DFT results

With DFT (PBEsol), we obtain for trigonal TaNb3RuN5 (space group P3m1, #156) a DOS near EF (about ±0.2 eV) of 0.421 states/eV per atom.
With BLYP, we obtain for Ba2FeTaO6 (space group Fm-3m) (remark: not the ground state; doubtful: it includes the strain energy of another functional's geometry) a formation energy from the elements of -2.76 eV atom⁻¹.
Calculations on hexagonal WVMo2S8 (space group P-6m2, #187) (cell parameters taken from WHfMo2S8) with r²SCAN+D3(BJ) yield a mean distance to the closest neighbouring atom of 2.412 Å and an average nearest-neighbor distance at the 6-coordinate V site of 2.380 Å.
Calculations on monoclinic RbBiCl3F (space group Cm, #8) with DFT (PBEsol) (remark: without LO-TO splitting) yield a highest phonon wavenumber at q = 0 (without LO–TO splitting) of 272 1/cm.
With DFT (r2SCAN), we obtain for tetragonal ordered Zr0.5Ti0.5Fe (space group P4/mmm, #123) an atomic volume of 14.2 Å3/atom.
With Stillinger-Weber (force field), we obtain for trigonal ordered Hg0.25Zn0.75S0.75Te0.25 (space group P3m1, #156) (remark: without LO-TO splitting) a highest phonon wavenumber at q = 0 (without LO–TO splitting) of 443 1/cm.
Calculations on Na2TlBiI4Br2 (space group P1) with MACE-MPA-0+D3(BJ) (machine-learned potential) yield an atomic volume of 38.4 Å3/atom.
Calculations on tetragonal Ag2La3In (space group P4/mmm, #123) with r²SCAN+rVV10 (remark: doubtful: the average over energy may be far from the value at the Fermi level itself, and can even change the other way) yield a DOS near EF (about ±0.2 eV) of 0.982 states/eV per atom.
With DFT (r2SCAN), we obtain for tetragonal LiCu2P2 (space group I4/mmm, #139) a lattice parameter a of 3.854 Å, a lattice parameter c of 9.475 Å, a density of 4.624 g/cm^3 and a mean distance to the closest neighbouring atom of 2.369 Å. Measurements on it find a = 3.887, c = 9.55 Å (diffraction).
With DFT (r2SCAN), we obtain for orthorhombic ordered W0.5Mo0.5Si0.5Ge1.5 (space group Amm2, #38) a formation energy from the elements of -0.07 eV atom⁻¹.
With hybrid DFT (HSE06), we obtain for Na2Li2SnO4 (space group C2/m) a computed band-gap energy of 3.87 eV.
With r²SCAN+D3(BJ), we obtain for tetragonal ordered Cd0.4Zn0.6Te (space group I-4m2, #119) a computed Eg^dir of 1.492 eV. Experimentally, Cd0.4Zn0.6Te (alloy, zincblende, F-43m) has an optical gap of 1.7 eV (film, direct, thermally evaporated, annealed at 400 C in Ar, UV-VIS-NIR spectroscopy).